Compound & Space group & System & expt. & Functional & Remark & Result \\
\hline
CaPb2O2Cl2 & - & neutral vacancy on the Cl sublattice in a sheet, simulation box of 35 atoms & - & HSE06 hybrid DFT & - & computed widest DOS gap near the Fermi level E_F 2.612 eV; computed energy separation between the highest filled and lowest empty states 1.079 eV; net spin magnetisation per cell 1 μ_B; maximum local spin moment 0.096 μ_B \\
Mn2PtNi9 & P-3m1 & - & - & DFT (PBEsol) & - & DOS within ~0.4 eV of E_F 1.309 states/eV per atom; spin polarisation of the electronic states near the Fermi level -14.08 %; G_Hill 99.35 GPa; modulus of elasticity (Hill average) 257.2 GPa; C11 376.1 GPa; C12 142.9 GPa \\
TaMoS3Se & Cm & ultrathin sheet, 1L & - & HSE06+D3(BJ) & doubtful & WF 5.98 eV \\
Rb2CdFCl3 & Immm & (100) surface, 11.1 Å film & - & DFT-LDA & - & computed E_gap 2.95 eV \\
ordered Ta1.5Nb0.5Mn & - & slab cut parallel to the (110) plane, film thickness ~9 Å, {110}-oriented with respect to the parent cubic axes, Ti in place of the outermost Mn & - & DFT (PBEsol) & - & mean nearest-neighbor separation 2.652 angstrom; z_max − z_min of the atomic positions 6.771 angstrom; nearest-neighbour separation between a substitutional atom and the host film 2.683 angstrom \\
Mo2SSe2Te & - & As substitutional on Se (site 2 of 2) in a sheet, 1 in every 12 substituted & - & r2SCAN meta-GGA & doubtful & WF 4.99 eV \\
Zr4NbZn3 & P4/mmm & Na substitutional on Zr (next to 4 Nb, 4 Zn and 6 Zr), with 25% sodium & - & SOGGA & - & DOS within ~0.4 eV of E_F 0.851 states/eV per atom \\
Ga2S2Te & C2/m & - & - & r²SCAN+D3(BJ) & - & DOS within ~0.4 eV of E_F 0.236 states/eV per atom \\
(100) HfTaSi surface & P4/nmm & film thickness 9.5 Å & - & HISS & - & computed E_gap 0.00 eV \\
PdAg5Sn2 & P3m1 & - & - & DFT (PBEsol) & - & atomic volume 18.4 Å³ per atom \\
Zr2MnPt9 & P4/mmm & neutral N in an interstitial position, simulation box of 24 atoms & - & HSE06 hybrid DFT & - & net spin magnetisation per cell 9.075 μ_B \\
Mg3HgZn4Te8 & P3m1 & neutral vacancy on the Zn sublattice (site 1 of 4), 48-atom cell, μ_i = μ_i(pure element) & - & AM05 & doubtful: it includes the strain energy of another functional's geometry & defect formation enthalpy ΔH_f 2.51 eV \\
B20 manganese monogermanide & - & - & ordered moment = 1.81 μB (B20, for Mn, neutron powder diffraction) & r2SCAN meta-GGA & - & DOS within ~0.4 eV of E_F 0.520 states/eV per atom; spin polarisation of the electronic states near the Fermi level -18.05 %; maximum local spin moment 2.860 μ_B \\
(10-10) TaMoAs2 surface & P-3m1 & film thickness 11.5 Å & - & DFT (PBEsol) & - & surface energy 1.59 J m-2 \\
CoTeBr & C2/m & ultrathin sheet, 2 monolayers & - & r²SCAN+rVV10 & - & mean nearest-neighbor separation 2.495 angstrom; z_max − z_min of the atomic positions 8.835 angstrom; mean interlayer distance 6.049 angstrom \\
Na2SrSnCl6 & R3 & neutral Cl vacancy (site 1 of 2), 30-atom cell, from the pure elements & - & OFR2 & doubtful: it includes the strain energy of another functional's geometry & defect formation enthalpy ΔH_f 3.68 eV \\
Nb2CuZn3 & P63/mmc & Li substitutional on Zn, 1 in every 18 substituted & - & r2SCAN meta-GGA & - & ΔE_sub 1.05 eV \\
(010) Y2CrMoCSi2 surface & Cm & film thickness 3.7 Å & - & HSE06 hybrid DFT & doubtful & computed E_gap 0.23 eV \\
LaOAt & - & Se substitutional on O in a sheet, 1 in every 8 substituted & - & HSE12 & - & ionization energy 6.64 eV \\
(010) Ba3Ga2Ge2 surface & Immm & film thickness 7.5 Å & - & HSEsol & doubtful: it includes the strain energy of another functional's geometry & surface energy 0.89 J m-2 \\
Cs2KIrO6 & Fm-3m & F substitutional on O, 1 in every 24 substituted & - & r2SCAN meta-GGA & - & net spin magnetisation per cell 0.945 μ_B; maximum local spin moment 0.357 μ_B \\
Sr2CaAu2 & P4/mbm & neutral vacancy on the Sr sublattice, simulation box of 40 atoms & - & r2SCAN meta-GGA & - & DOS within ~0.4 eV of E_F 0.573 states/eV per atom \\
NiMoO4 (nickel molybdate) & Cmcm & (110) surface, film thickness 9.4 Å & - & r²SCAN+rVV10 & doubtful & electron affinity 4.26 eV \\
HfTaSSe3 & P3m1 & neutral Ta antisite on the Hf site, simulation box of 24 atoms & - & DFT-LDA & - & DOS within ~0.4 eV of E_F 0.438 states/eV per atom \\
ordered Sr0.25Ca0.75Zn2 & P3m1 & neutral H in an interstitial position, 36-atom cell, μ_i = μ_i(pure element) & - & DFT (PBEsol) & - & defect formation enthalpy ΔH_f -0.12 eV \\
Cu3TaS3Te & R3m & - & - & r²SCANh & - & computed widest DOS gap near the Fermi level E_F 2.358 eV; computed energy separation between the highest filled and lowest empty states 2.358 eV \\
Zr2FePtSb2 & I-42d & neutral Pt vacancy, 24-atom cell & - & PBEsol+DMFT & - & maximum PM-phase persistent d-shell moment 0.068 μ_B; instantaneous d-shell moment (maximum over sites) 1.680 μ_B \\
Hf3ZrSe4H8 & R3m & - & - & RPA@r²SCAN & - & formation energy from the elements -0.82 eV atom⁻¹ \\
(100) Mg2Ru2P surface & P4/mbm & film thickness 6.0 Å & - & r2SCAN meta-GGA & - & WF 3.63 eV \\
(100) stannite CFTS surface & - & film thickness 8.1 Å & - & HSE06 hybrid DFT & not the ground state; doubtful & electron affinity 5.57 eV \\
Cu2HgSiO4 & Pmn21 & - & - & SG4 & - & atomic volume 11.8 Å³ per atom \\
SrRuIrSi2 & I-4m2 & (100) surface, 10.4 Å film & - & DFT (PBEsol) & - & DOS within ~0.2 eV of E_F 0.555 states/eV per atom \\